Computed values

Formula & Space group & System & Method & Remark & Result & experiment \\
\hline
palladosilicide (Pd₂Si) & - & - & rVV10 & - & magnetic moment 0.00 μB per atom & - \\
CePt & Cmcm & - & LAK & - & spin moment of Ce 1.14 μB & - \\
half-Heusler MnNiSb & F-43m & - & r2SCAN0 & - & Debye temperature 321 K & Debye temperature = 312 K (bulk, from wave vector dependent scattering, inelastic neutron scattering) \\
epsilon-FeSi & P2₁3, no. 198 & - & PBE & - & magnetic moment 0.00 μB per atom & FeSi (phase not stated): saturation moment per atom = 0.1 μB (5 K, disordered alloy, per Fe atom, magnetisation measurements) \\
chalcopyrite ZnSnAs₂ & - & - & PBE & - & computed band gap 0.00 eV & band gap = 0.59 eV (single crystal) \\
BaFeSi₄O₁₀ & P4/ncc, no. 130 & - & r2SCAN+U & - & volume 14.4 Å³ per atom & volume = 14.19 Å³/atom (diffraction) \\
BiSeI & Pnma & on the r2SCAN+rVV10 structure & GLLB-SC & - & computed least direct gap 2.74 eV & BiSeI (Pnma): smallest direct gap = 1.39 eV (film, room-temperature photoluminescence peak) \\
spinel CdSc₂S₄ & - & - & MS2 & - & computed band gap 1.36 eV & optical gap = 2.3 eV (spinel, optical absorption) \\
Cs₂MgGe₃Se₈ & P2₁2₁2₁, no. 19 & - & r2SCAN+D4 & - & formation energy -0.84 eV per atom & - \\
eskolaite (Cr₂O₃) & - & - & r2SCAN0 & - & computed band gap 6.13 eV & band gap = 3.3 eV (crystalline) \\
Co3Al2Si3O12 & Ia-3d & - & r2SCAN & - & spin moment of Co 2.64 μB & - \\
BeTe & F-43m, no. 216 & - & MS2 & - & isotropic shear modulus 44.1 GPa; isotropic Young's modulus 107 GPa; isotropic Poisson's ratio 0.212; elastic constant C11 105 GPa; elastic constant C12 40.2 GPa; elastic constant C13 40.2 GPa & BeTe (F-43m): C11 = 89 GPa (film, Raman frequencies of folded acoustic phonons) \\
CeSn₃ & Pm-3m, no. 221 & - & PBEsol & - & isotropic shear modulus 37.4 GPa; isotropic Young's modulus 94.9 GPa; isotropic Poisson's ratio 0.270; elastic constant C11 105 GPa; elastic constant C12 50.8 GPa; elastic constant C13 50.8 GPa & Young's modulus = 69 GPa (nanoindentation), C11 = 81 GPa \\
trogtalite (CoSe₂) & - & - & r2SCANh & - & computed band gap 0.00 eV & band gap = 0 eV (pyrite, a metal, no gap) \\
rocksalt RbI & - & - & PBE & without LO-TO splitting & highest zone-center phonon 65 cm⁻¹ & RbI (Fm-3m): highest zone-centre phonon = 76 cm⁻¹ (film, far-infrared transmission) \\
cubic SrTiO3 & Pm-3m & - & r2SCAN & - & lattice constant a 3.907 Å & a = 3.905 Å (cubic perovskite, bulk) \\
CTGS (Ca₃Ga₃TaSi₂O₁₄) & - & - & B3LYP & of the electrons alone, at long wavelengths & refractive index 1.77; birefringence 0.0576 & - \\
monoclinic WO2 & P21/c & - & rVV10 & - & spin moment of W 0.00 μB & - \\
pyrite-type MnTe₂ & Pa-3, no. 205 & - & RPBE & - & formation energy -0.15 eV per atom & formation enthalpy = -125.6 kJ/mol \\
Co3Sn2S2 & R-3m & - & r2SCAN+rVV10 & - & formation energy -0.33 eV per atom & - \\
Na₂Te & Fm-3m, no. 225 & - & rVV10 & - & lattice constant a 7.298 Å & a = 7.31 Å (fluorite, X-ray diffraction) \\
Eu3In2P4 & Pnnm & - & PBEsol & - & formation energy -0.91 eV per atom & - \\
rock-salt AgF & Fm-3m & - & PBE+D3 & - & TO phonon at Γ 181 cm⁻¹ & zone-centre TO phonon = 5.1 THz, or 170 cm⁻¹ (NaCl structure) \\
Si & - & on the r2SCAN+rVV10 structure & r2SCAN & of the electrons alone, at long wavelengths & refractive index 3.42; birefringence 0.000 & refractive index = 3.44 (diamond, at 2500 nm) \\
WCl₄ & C2/m, no. 12 & - & B3LYP & - & spin moment of W 0.00 μB & - \\
perovskite KCuF₃ & I4/mcm, no. 140 & - & MS2 & - & lattice constant a 5.885 Å; lattice constant c 7.820 Å & a = 5.855, c = 7.852 Å (tetragonal distorted perovskite, X-ray diffraction) \\
rocksalt TmTe & Fm-3m, no. 225 & 4f electrons in the valence & HSEsol & in its own antiferromagnetic order & magnetic moment 0.00 μB per atom & - \\
PbCuAsS₃ & Pmn2₁, no. 31 & - & r2SCAN & - & volume 23.2 Å³ per atom & volume = 22.44 Å³/atom (diffraction) \\
ferberite (FeWO₄) & - & - & vdW-DF3-opt2 & - & volume 10.9 Å³ per atom & volume = 11.25 Å³/atom (diffraction) \\
Bi2Mo2O9 & P21/c & - & vdW-DF-cx & - & volume 14.6 Å³ per atom & volume = 14.81 Å³/atom (diffraction) \\
TaPt₃ & P2₁/m, no. 11 & - & OFR2 & - & volume 15.4 Å³ per atom & volume = 15.35 Å³/atom (diffraction) \\
Eu3S4 & I-43d & - & BEEF-vdW & - & lattice constant a 8.682 Å & a = 8.537 Å (Th3P4 type) \\